Computed values

At the r²SCAN level, Al3MnGe (F-43m, #216) shows a formation energy from the elements of -0.05 eV/atom.
At the r²SCAN+rVV10 level, Bi2Ag2O3 (P4/nmm, #129) shows a formation energy from the elements of -0.70 eV/atom.
According to r²SCAN, ZrCaO3 (R3c, #161) has a formation energy from the elements of -3.58 eV/atom. Experimentally, ZrCaO3 (Pnma) has a formation enthalpy of -1776 kJ/mol (powder, 298.15 K, hydrofluoric acid solution calorimetry).
According to r²SCAN, D1a Ni4W has a formation energy from the elements of -0.06 eV/atom.
At the r²SCAN level, CoFeLu (Imma, #74) shows a formation energy from the elements of -0.18 eV/atom.
At the r²SCAN+U level, Tc3AlCu3YO12 (R-3, #148) shows a formation energy from the elements of -1.95 eV/atom.
At the HSE06+D3 level, NiZrSe5 (P21/m) shows a formation energy from the elements of -0.83 eV/atom.
At the r²SCAN level, Fe4LaLi2As4 (I4/mmm, #139) shows a formation energy from the elements of -0.60 eV/atom.
According to r²SCAN, ScAg3GeO5 (P-1, #2) has a formation energy from the elements of -1.58 eV/atom.
According to r²SCAN, BaPd2S4 (P21/m) has a formation energy from the elements of -1.01 eV/atom.
At the r²SCAN+U level, Fe8BeCu3O16 (C2, #5) shows a formation energy from the elements of -1.49 eV/atom.
According to r²SCAN+rVV10, CuAgSF6 (P1, #1) has a formation energy from the elements of -1.62 eV/atom.
According to HSE, W9Hg2O27 (Cm, #8) has a formation energy from the elements of -1.98 eV/atom.
At the r²SCAN level, PtMn2NaAs (P4/nmm, #129) shows a formation energy from the elements of -0.63 eV/atom.
At the r²SCAN level, Ga7C (P2/m, #10) shows a formation energy from the elements of 0.05 eV/atom.
According to r²SCAN, Be2CaP2 (P-3m1, #164) has a formation energy from the elements of -0.86 eV/atom.
At the r²SCAN level, CuSc3O5 (P63/mmc) shows a formation energy from the elements of -3.20 eV/atom.
At the r²SCAN+rVV10 level, Ti3S4F (P1) shows a formation energy from the elements of -1.95 eV/atom.
According to r²SCAN, CrGe4 (Pmma, #51) has a formation energy from the elements of 0.04 eV/atom.
According to r²SCAN, ZnSr2O3 (Pnma, #62) has a formation energy from the elements of -2.53 eV/atom.
At the r²SCAN level, FeMnGe2 (C2/m, #12) shows a formation energy from the elements of -0.04 eV/atom.
At the r²SCAN+rVV10 level, Pt2Y2Te5 (C2/m, #12) shows a formation energy from the elements of -0.95 eV/atom.
At the r²SCAN+U level, Mo2NiO6 (Pbcn, #60) shows a formation energy from the elements of -1.82 eV/atom.
According to r²SCAN, NaSr11Ti8V4N24 (Cm) has a formation energy from the elements of -1.47 eV/atom.
At the r²SCAN+rVV10 level, orthorhombic perovskite ZrBaS3 shows a formation energy from the elements of -2.16 eV/atom.
According to r²SCAN+U, Fe3NiO6 (P2_1, #4) has a formation energy from the elements of -1.48 eV/atom.
At the r²SCAN level, Ti3Li2NaH3F18 (P1, #1) shows a formation energy from the elements of -3.09 eV/atom.
At the r²SCAN level, W4Na2O13 (C2/m, #12) shows a formation energy from the elements of -2.33 eV/atom. Experiment gives W4Na2O13 (P-1) a formation enthalpy of -4146 kJ/mol, or -2.262 eV/atom.
At the r²SCAN level, CrGe2 (Pnma) shows a formation energy from the elements of 0.13 eV/atom.
According to r²SCAN+rVV10, Mo2PtCuS6 (P-3m1, #164) has a formation energy from the elements of -0.71 eV/atom.
At the r²SCAN+U level, Ni2SiO5 (P2_1/c, #14) shows a formation energy from the elements of -1.65 eV/atom.
At the r²SCAN level, MgRu (P4/mmm) shows a formation energy from the elements of 0.16 eV/atom.